Formula & Symmetry & Case & Method & Remark & Cell volume per atom [Å³/atom] & measured \\
\hline
InGaSb₂ & No. 8 & - & PET-MAD-S 1.6+D3(BJ) (machine-learned potential) & - & 31.4 & - \\
B4 MgO & - & - & PW91 & - & 12.3 & MgO (Fm-3m): volume 9.34 Å³/atom (diffraction) \\
MoWS₄ & No. 187 & -2% (0001) biaxial strain & GFN1-xTB (tight binding) & doubtful: it relaxed to a cell whose proportions differ from the given one's by over 8% & 16.7 & - \\
Lu₃Ni₁₁C₄ & No. 191 & - & DFT-PBE & - & 11.4 & - \\
MnFe2PdNi2 & Cm & +1.2% biaxial strain in the (001) plane & SevenNet-l3i5 (machine-learned potential) & - & 12.7 & - \\
2H-WSe₂ & - & - & r2SCAN+rVV10 & - & 20.8 & volume 20.26 Å³/atom (diffraction) \\
Pb₂ZrSnO₆ & No. 99 & - & DFT-PBEsol & - & 14.1 & - \\
In₃NAs₂ & No. 44 & - & PBE+D3 & - & 24.0 & - \\
W3MoO12 & I4mm & -1% uniaxial strain along [110] & DFT (LDA) & - & 13.6 & - \\
ZrTiGe2 & R-3m & - & DFT-PBE & - & 19.0 & - \\
PbZrO₃ & No. 38 & +1% (001) biaxial strain & MACE-MPA-0 (machine-learned potential) & - & 15.4 & unstrained PbZrO3 (Amm2): volume 14.36 Å³/atom (diffraction) \\
PdCuAl₂ & No. 164 & - & DFT-PBE & - & 16.3 & - \\
SnSiO₄ & No. 5 & at 2 GPa & PET-OMat-S (machine-learned potential) & - & 17.0 & - \\
RuCo₂NiSi₈ & No. 65 & +1% (001) biaxial strain & PET-OMat-S (machine-learned potential) & - & 13.7 & - \\
CdCu₃O₄ & No. 6 & +1.2% (001) biaxial strain & PET-OMat-S (machine-learned potential) & - & 12.6 & - \\
LaTaO₂S₂ & No. 166 & - & SevenNet-l3i5 (machine-learned potential) & - & 17.9 & - \\